DFT results

When zincblende aluminum antimonide (under biaxial strain of +1% in the (111) plane) is calculated with DFT-r2SCAN, the elastic strain energy is 2.268 meV atom⁻¹ and the average in-plane normal stress (+ tensile, − compressive) is 1.206 GPa.

We ran DD-r2SCANH on orthorhombic silica (C2221, #20) and found that its calculated direct gap Eg,dir is 10.40 eV. As measured, SiO2 (P42/mnm) has an optical gap of 8.75 eV (single crystal, 290 K, optical absorption threshold).